Calculated properties

PBE0 gives scheelite-type SrMoO4 (space group I41/a) (on the r2SCAN structure) a calculated smallest valence-to-conduction band separation at the same k-point of 6.02 eV.
LAK gives hexagonal CrSi2 a formation energy from the elements of -0.08 eV/atom. When it is measured, the formation enthalpy is -23 kcal/mol (298 K).
r2SCANh predicts that MnWO4 (space group P2/c) has an a-axis lattice constant of 4.796 Å, a unit cell dimension b of 5.750 Å, a unit-cell parameter c of 4.974 Å and a β of 91.03 degrees. In experiments on MnWO4 (P2/c), a = 4.83, b = 5.76, c = 4.994 Å (X-ray diffraction, on the paper's own axes).
r2SCAN-L predicts that orthorhombic KCN (space group Pmmn, no. 59) has an a-axis lattice constant of 4.162 Å, a unit cell dimension b of 6.010 Å and a unit-cell parameter c of 5.257 Å. Measurements on KCN (Pmmn) find a = 4.2 Å (neutron diffraction, on the paper's own axes).